First-principles data

crystal & symmetry & case & method & remark & result & measured \\
\hline
V3MoO6 & R-3 & - & r²SCAN+U & - & theoretical band-gap energy 0.3 eV & - \\
orthorhombic strontium vanadium oxide SrV3O7 & Pmmn & - & PBEsol+DMFT at 600 K, paramagnetic & - & largest DMFT instantaneous on-site magnetic moment (z component) 1.60 μB; DMFT long-time local moment along one axis in the paramagnetic state, maximum over sites 1.02 μB; theoretical energy gap of the paramagnetic state from dynamical mean-field theory 1.24 eV & - \\
LiAgI2 & P3m1 & (11-20) surface & r²SCAN & - & surface energy per unit area 0.1 J/m^2 & - \\
NdNb2O6F & Imma & (110) surface & r²SCAN & may be polar & surface energy per unit area 1.8 J/m^2 & - \\
(010)-oriented orthorhombic barium magnesium oxide Ba3MgO4 surface & Amm2 & - & r²SCAN & perhaps lowered by a distortion & surface energy per unit area 0.5 J/m^2 & - \\
(20-21)-oriented hexagonal Ta-Os compound TaOs3 surface & P63/mmc & - & r²SCAN & - & E_vac − E_F 4.9 eV & - \\
(101)-oriented tetragonal mercury indium selenide HgIn2Se4 surface & I-4 & - & r²SCAN+rVV10 & - & surface energy per unit area 0.5 J/m^2 & - \\
scheelite O4SrW & - & - & r²SCAN & - & bulk elastic modulus 74 GPa & bulk modulus 63 GPa (scheelite, powder, ADXRD in diamond-anvil cell) \\
Mn24Fe5 & Fmm2 & - & r²SCAN & - & bulk elastic modulus 72 GPa & - \\
TlSe-type InS2Tl & - & - & G0W0 from r²SCAN & - & theoretical minimum direct gap minus fundamental gap from G0W0, excluding exciton binding 0.00 eV & - \\
cubic Ta-Mo-Ir compound Ta2MoIr & Fm-3m & - & r²SCAN & - & E_f -0.4 eV/atom & - \\
tetragonal zirconium tantalum nitride ZrTaN & P4/nmm & - & anisotropic Eliashberg theory in PBEsol & - & T_c (aniso. Eliashberg) 2.7 K & - \\
Mn3GeC & R-3m & - & revTPSS & - & net spin moment 0.0 μB per atom & - \\
orthorhombic calcium tungsten oxide CaW2O6 & Pnma & - & HSE06 & - & theoretical band-gap energy 0.0 eV & - \\
cubic Y-Zr-Fe compound YZrFe4 & F-43m & - & r²SCAN & - & modulus of rigidity (G) 70 GPa; Young's modulus (Y) 174 GPa & - \\
orthorhombic Er-Hf-Sn compound ErHf2Sn & Cmcm & - & r²SCAN & - & modulus of rigidity (G) 41 GPa; Young's modulus (Y) 106 GPa & - \\
312 MAX phase C2SnTi3 & - & - & PBEsol+DMFT at 600 K with a fixed double counting, paramagnetic & - & DMFT spectral gap in the paramagnetic state 0.0 eV; correlation-induced mass enhancement calculated with DMFT 1.12; DMFT Sommerfeld coefficient C_el/T per formula unit 5.6 mJ/(mol K²); largest DMFT instantaneous on-site magnetic moment (z component) 1.56 μB; DMFT long-time local moment along one axis in the paramagnetic state, maximum over sites 0.07 μB & - \\
cubic Ru-Mn-Al compound Ru2MnAl & Fm-3m & - & r²SCAN & - & density 8.98 g/cc; decomposition energy (negative if stable) -40 meV/atom; crystal binding energy relative to isolated atoms 5.34 eV/atom; density of states at the Fermi energy 0.40 per eV per atom & - \\
trigonal lithium lead fluoride Li2PbF6 & P-31m & - & r²SCAN & - & E_f -2.6 eV/atom & - \\
(100)-oriented tetragonal copper gallium aluminum telluride Cu2GaAlTe4 surface & I-4 & - & r²SCAN & - & surface energy per unit area 0.7 J/m^2 & - \\
orthorhombic BaF4OTi & Pbcm & - & r²SCAN & - & bulk elastic modulus 61 GPa & - \\
Zr2Se3S3 & Pm & - & the RPA on formation and cohesion (on r²SCAN's orbitals) & - & RPA cohesive energy 4.67 eV/atom & - \\
HfVSi & P4/nmm & (112) surface & r²SCAN & - & E_vac − E_F 4.0 eV & - \\
tetragonal strontium mercury phosphide Sr2HgP2 & I4/mmm & - & AFQMC on cohesion (with the RPA's size correction) & - & AFQMC atomization energy per atom 3.093 eV/atom; correlation fraction of the cohesive energy (E_coh^corr/E_coh) 44 % & - \\